{"formula": "open-framework Si (Si24)", "sg": "Cmcm", "case": "at 2 GPa", "xc": "DFT-PBE", "direction-averaged hole mass mh (harmonic mean) [m₀]": 0.300, "measured": "Si (phase not stated) at ambient pressure: hole mass = 0.16 m_e (smallest effective mass)"}
{"formula": "C15 YIr2", "sg": "Fd-3m", "xc": "DFT-PBE", "average volume per atom [Å^3/atom]": 18.1, "measured": "volume = 17.75 Å³/atom (diffraction)"}